Simulation summary

When the copper molybdenum nitride CuMoN2 [P63/mmc] is calculated with DFT (PBEsol), the volume is 9.5 Å³/atom. When Ti2N2ClBr [Pmm2] (biaxially strained by +0.75% in the (001) plane) is calculated with DFT-LDA, the volume is 16.6 Å³/atom. When intermetallic TaNb [Cmmm] is calculated with DFT (PBE), the volume is 18.2 Å³/atom. We ran SevenNet-l3i5+D3(BJ) (machine-learned potential) on Ga5As2Sb3 [R3m] (biaxially strained by -1% in the (0001) plane) and found that its volume is 25.5 Å³/atom. When intermetallic Ta4NiAl11 [C222] (biaxially strained by -1% in the (001) plane) is calculated with DFT-LDA, the volume is 14.8 Å³/atom. We ran PET-OMAD-S (machine-learned potential) on TiPt3Si4 [Pm] (at 4.5 GPa) and found that its volume is 14.6 Å³/atom. We ran DFT (PBEsol) on Ge2Bi2Te5 [Cm] (+2.25% [100] uniaxial strain) and found that its volume is 31.5 Å³/atom. We ran DFT (PBE) on Ga5AlN4P2 [Cm] (biaxially strained by -1% in the (001) plane) and found that its volume is 14.1 Å³/atom. We ran DFT (PBE) on Cd2SeTe [P-6m2] and found that its volume is 26.3 Å³/atom. We ran RPBE on PbHgSTe [P4/mmm] and found that its volume is 30.0 Å³/atom. When antiperovskite Fe3RhN [Pm-3m] (-1% biaxial strain in the (001) plane) is calculated with MACE-MPA-0 (machine-learned potential), the volume is 11.3 Å³/atom. When intermetallic NiAl3 [R-3m] (-0.75% [0001] uniaxial strain) is calculated with EAM (force field) (remark: doubtful: it relaxed to a cell whose proportions differ from the given one's by over 8%), the volume is 14.1 Å³/atom. When Zr2CTl MAX phase is calculated with SevenNet-0 (machine-learned potential), the volume is 18.9 Å³/atom. We ran EAM (force field) on TaW2Mo2 [Cm] and found that its volume is 16.2 Å³/atom. When ZnGe2HfO5 [P3m1] is calculated with rev-vdW-DF2, the volume is 15.1 Å³/atom. We ran PET-MAD-S 1.6 (machine-learned potential) on the lanthanum telluride LaTe [P63/mmc] and found that its volume is 35.0 Å³/atom. When LaTe (Fm-3m) is measured, the volume is 33.11 Å³/atom (diffraction). We ran SevenNet-l3i5 (machine-learned potential) on intermetallic Pb5Bi [R32] and found that its volume is 32.0 Å³/atom. When the magnesium cadmium tin phosphide MgCdSn2P4 [I-4] is calculated with PET-OMat-S+D3(BJ) (machine-learned potential), the volume is 24.9 Å³/atom. When NbO2 [Fm-3m] (at 6 GPa) is calculated with MACE-MPA-0 (machine-learned potential), the volume is 10.5 Å³/atom. Experimentally, NbO2 (I41/a) at ambient pressure has a volume of 11.72 Å³/atom (diffraction). We ran PET-OMat-S (machine-learned potential) on BiPbGeTaO6 [F-43m] and found that its volume is 15.5 Å³/atom. We ran DFT (PBEsol) on orthorhombic PdSn and found that its volume is 19.0 Å³/atom. As measured, it has a volume of 18.74 Å³/atom (diffraction). When Mo2SSe2Te [P21/m] (+1.2% biaxial strain in the (001) plane) is calculated with r2SCAN+D3(BJ), the volume is 21.9 Å³/atom. When LiNbO3-type ZnTiO3 [R3c] is calculated with DFT (PBEsol), the volume is 10.2 Å³/atom. We ran PET-OMat-S (machine-learned potential) on L12 TiAl3 [Pm-3m] and found that its volume is 15.8 Å³/atom.